First-principles data

According to DFT-r2SCAN, a lithium dopant on a copper site (Li_Cu) in chalcopyrite AlCuTe2 (1 in every 8 substituted) has an a of 6.070 Å, a lattice constant c of 12.01 Å, a ⟨dNN⟩ (dopant site, 4-fold coordination) of 2.677 Å and a volume change per atom of 0.919 %.
At the DFT-r2SCAN level, the In-Au-Sn compound In2Au2Sn [P-3m1] shows an a of 4.567 Å, a lattice constant c of 6.584 Å, a D_calc of 10.37 g/cm3, a nearest-neighbor distance averaged over all atoms of 2.821 Å and a shortest interatomic distance of 2.779 Å.
At the DFT-r2SCAN level, the iron aluminum fluoride FeAlF6 [P-31c] shows an a of 4.799 Å and a lattice constant c of 8.830 Å.
According to DFT-PBEsol, a phosphorus dopant on a sulfur site (P_S) (site 4 of 4) in triclinic TlSbS2 (1 in every 16 substituted) has an a of 5.999 Å, a unit-cell parameter b of 6.572 Å, a lattice constant c of 11.63 Å, a mean dopant–nearest-neighbour distance of 2.565 Å and a volume change per atom of -1.048 %.
Measurements on VBr2 (P-3m1) find a = 3.768, c = 6.18 Å (CdI2 type). At the r2SCAN+D3(BJ) level, VBr2 [P-3m1] (remark: not the ground state) shows an a of 3.799 Å and a lattice constant c of 6.135 Å.
According to DFT-r2SCAN, Ge substituting for Hg in Cu2HgSnTe4 [I-42m] (1 in 4) has an a of 6.311 Å, a lattice constant c of 12.22 Å, a ⟨dNN⟩ (dopant site, 4-fold coordination) of 2.834 Å and a volume change per atom of 0.030 %.
At the rVV10 level, a tellurium dopant on a selenium site (Te_Se) (site 2 of 5) in titanium tin selenide Ti2Sn3Se10 [P-1] (1 in every 20 substituted) shows an a of 3.789 Å, a unit-cell parameter b of 9.094 Å, a lattice constant c of 12.00 Å, a ⟨dNN⟩ (dopant site, 3-fold coordination) of 2.962 Å and a volume change per atom of 1.529 %.
According to DFT-r2SCAN, AcHgO6I [P312] has an a of 5.644 Å and a lattice constant c of 5.122 Å.
At the DFT-r2SCAN level, Cd substituting for In in Sc3InGaN5 [Imm2] (1 in 5) shows an a of 3.165 Å, a unit-cell parameter b of 4.523 Å, a lattice constant c of 15.80 Å, a ⟨dNN⟩ (dopant site, 6-fold coordination) of 2.373 Å and a volume change per atom of 0.240 %.
According to DFT-r2SCAN, the magnesium tin mercury telluride MgSn2HgTe4 [P2/m] has an a of 7.607 Å, a unit-cell parameter b of 4.361 Å and a lattice constant c of 7.716 Å.
At the r2SCAN+D3(BJ) level, SnKFI2 [P21/m] shows an a of 8.265 Å, a unit-cell parameter b of 4.487 Å and a lattice constant c of 9.170 Å.
According to DFT-r2SCAN, a carbon dopant on an oxygen site (C_O) in cubic antiperovskite Ca3GeO [Pm-3m] (1 in every 8 substituted) has an a of 4.733 Å, a ⟨dNN⟩ (dopant site, 6-fold coordination) of 2.365 Å and a volume change per atom of 1.801 %.
According to DFT-r2SCAN, In3AlN3P [P3m1] has an a of 3.560 Å and a lattice constant c of 11.93 Å.
According to DFT-r2SCAN, the barium zinc germanide Ba4Zn3Ge [Pmm2] has an a of 4.592 Å, a unit-cell parameter b of 5.224 Å and a lattice constant c of 11.41 Å.
Experimentally, SrHgPb (P63mc) has a = 4.995, c = 8.172 Å (cell quoted from ICSD entry 602710). At the DFT-r2SCAN level, SrHgPb [P63mc] shows an a of 5.046 Å, a lattice constant c of 8.303 Å, a D_calc of 8.985 g/cm3, a nearest-neighbor distance averaged over all atoms of 3.118 Å and a shortest interatomic distance of 3.015 Å.
According to DFT-HSE06, MgCdTe2 [Pmc21] has an a of 4.614 Å, a unit-cell parameter b of 7.959 Å, a lattice constant c of 7.528 Å, a D_calc of 4.707 g/cm3, a nearest-neighbor distance averaged over all atoms of 2.809 Å and a shortest interatomic distance of 2.798 Å.
At the DFT-r2SCAN level, a cadmium dopant on a magnesium site (Cd_Mg) in Mg-Mo-Rh compound MgMoRh2 [P4/mmm] (1 in every 8 substituted) shows an a of 2.857 Å, a lattice constant c of 7.252 Å, a ⟨dNN⟩ (dopant site, 12-fold coordination) of 2.791 Å and a volume change per atom of 0.837 %.
At the DFT-r2SCAN level, the Co-Ga compound CoGa5 [I4/mcm] shows an a of 6.364 Å and a lattice constant c of 9.228 Å.
According to DFT-r2SCAN, the Sr-Au-Zn-Al compound Sr2Au3Zn4Al [P-4m2] has an a of 4.344 Å and a lattice constant c of 11.09 Å.
At the DFT-HSE06 level, the lead tin magnesium selenide PbSnMgSe3 [C2] shows an a of 7.260 Å, a unit-cell parameter b of 12.62 Å, a lattice constant c of 4.119 Å, a D_calc of 6.272 g/cm3, a nearest-neighbor distance averaged over all atoms of 2.832 Å and an average distance d_avg from Mg to the 6 nearest atoms of 2.837 Å.
According to DFT-r2SCAN, a fluorine dopant on an oxygen site (F_O) (next to 1 Ni and 3 Sc) in calcium scandium nickel oxide CaSc4NiO8 [R3m] (1 in every 16 substituted) has an a of 6.356 Å, a lattice constant c of 15.14 Å, a ⟨dNN⟩ (dopant site, 4-fold coordination) of 2.341 Å and a volume change per atom of 1.173 %.
At the DFT-PBEsol level, Zr9Si15GeC23 [P31m] shows an a of 5.650 Å and a lattice constant c of 22.05 Å.
According to DFT-r2SCAN, a titanium dopant on a vanadium site (Ti_V) in V-Ru-Pt-Ni compound VRuPtNi [Pmmm] (1 in every 8 substituted) has an a of 3.567 Å, a unit-cell parameter b of 3.725 Å, a lattice constant c of 3.923 Å, a ⟨dNN⟩ (dopant site, 12-fold coordination) of 2.674 Å and a volume change per atom of 0.467 %.
At the DFT-r2SCAN level, an iron dopant on a cobalt site (Fe_Co) in Nb-Mo-Co-Al compound Nb3Mo3CoAl [R3] (1 in every 4 substituted) shows an a of 7.103 Å, a lattice constant c of 8.695 Å, a ⟨dNN⟩ (dopant site, 12-fold coordination) of 2.811 Å and a volume change per atom of 0.199 %.
According to DFT-r2SCAN, Si substituting for P (site 2 of 4) in InAl5P4Sb2 [P1] (1 in 12) has an a of 4.005 Å, a unit-cell parameter b of 8.212 Å, a lattice constant c of 9.242 Å, a ⟨dNN⟩ (dopant site, 4-fold coordination) of 2.447 Å and a volume change per atom of 0.422 %.
Experimentally, Ca3Ir4Ge4 (I-43m) has a = 7.57 Å (293 K, powder X-ray diffraction). According to DFT-r2SCAN, Ca3Ir4Ge4 [I-43m] has an a of 7.582 Å.
According to DFT-r2SCAN, a sulfur dopant on a chlorine site (S_Cl) (site 2 of 2) in rubidium chloride RbCl [R3m] (S doping level: 25%) has an a of 4.490 Å, a lattice constant c of 25.04 Å, a ⟨dNN⟩ (dopant site, 6-fold coordination) of 3.431 Å and a volume change per atom of 0.900 %.
At the DFT-r2SCAN level, Al3Ga3PSb5 [Pmm2] shows an a of 4.273 Å, a unit-cell parameter b of 4.278 Å and a lattice constant c of 18.12 Å.
According to rVV10, an yttrium dopant on a tantalum site (Y_Ta) in TaHf2S4Se2 [P3m1] (1 in every 4 substituted) has an a of 3.679 Å, a lattice constant c of 17.90 Å, a ⟨dNN⟩ (dopant site, 6-fold coordination) of 2.749 Å and a volume change per atom of 2.492 %.
According to DFT-r2SCAN, the Ti-Ta-Pt-Al compound TiTaPt2Al4 [Pmm2] has an a of 3.700 Å, a unit-cell parameter b of 3.944 Å and a lattice constant c of 8.458 Å.
According to DFT-r2SCAN, GaB5P6 [P3m1] has an a of 3.284 Å and a lattice constant c of 16.59 Å.
At the DFT-PBEsol level, a (010) film of Hg3ZnS4 (about 8 Å thick (on the ordered crystal's own axes)) shows an a of 7.044 Å, a unit-cell parameter b of 13.49 Å, a nearest-neighbor distance averaged over all atoms of 2.382 Å and a thickness d from the bottommost to the topmost atom of 6.660 Å.